Calculated properties

[revTPSS] MgZn5O6 in C222, no. 21, +0.8% biaxial strain in the (010) plane: calculated smallest direct gap = 0.983 eV
[DFT-HSE06] Fe2MnPt in Fm-3m, no. 225: density of states within about 0.2 eV of the Fermi level = 0.502 states/eV per atom, spin polarisation near the Fermi level = -53.44 %, largest spin moment on one atom = 4.054 μB
[SevenNet-l3i5 (machine-learned potential)] LaIr2Ga2 in I4/mmm, no. 139: shear modulus (Hill average) = 30.01 GPa, Young's modulus (Hill average) = 83.34 GPa, elastic constant C11 = 168.2 GPa, elastic constant C12 = 92.18 GPa, elastic constant C13 = 107.8 GPa, elastic constant C33 = 170.2 GPa
[DFT-HSE06] ScFeSi in Pnma: calculated band gap = 0.00 eV
[PBEsol+SOC] ordered Mo0.25W0.75Se1.75Te0.25 in P3m1, no. 156: calculated smallest direct gap = 0.888 eV
[HISS] Fe2OsB3 in R32, no. 155: calculated band gap = 0.00 eV
[Stillinger-Weber (force field)] ordered Cd0.5Zn0.5Se0.25Te0.75 in Amm2, no. 38: transverse speed of sound in a polycrystal = 2.000 km/s, elastic Debye temperature = 215.5 K
[DFT-r2SCAN] Pt3Ni4 in Immm, no. 71, spins ferromagnetic: density of states within about 0.4 eV of the Fermi level = 1.058 states/eV per atom, spin polarisation near the Fermi level = -64.94 %, largest spin moment on one atom = 0.903 μB
[DFT (LDA)] ReTi2S2Se4 in P3m1, no. 156: calculated band gap = 0.00 eV
[TASK] TiIrSi in Pnma, no. 62: reflectance at 589 nm = 51.63 %, refractive index at 589 nm = 3.737, extinction coefficient at 589 nm = 2.910, refractive index at 193 nm = 2.001, extinction coefficient at 193 nm = 2.117
[r²SCAN+D3(BJ)] C6H12N4O8Ge in P-1, no. 2 (remark: without LO-TO splitting): top optical phonon = 3353 cm⁻¹
[DFT-r2SCAN] CaCrF6 in R-3 (remark: doubtful: two programs disagree under PBEsol): volume = 14.3 Å³ per atom [lab value: volume 14.54 Å³/atom (diffraction)]
[DFT-HSE06] ordered Sr2Sn0.5Ge0.5O4 in Cmmm, no. 65: calculated band gap = 4.46 eV
[DFT (LDA)] ZrAu3 in Pmmn, no. 59, -3% biaxial strain in the (010) plane: density of states within about 0.2 eV of the Fermi level = 0.490 states/eV per atom
[DFT-PBEsol] IrPTe in Pmn21, no. 31: energy of formation = -0.50 eV per atom
[DFT-r2SCAN] Be3Zn3Se4Te2 in P3m1, no. 156: energy of formation = -0.70 eV per atom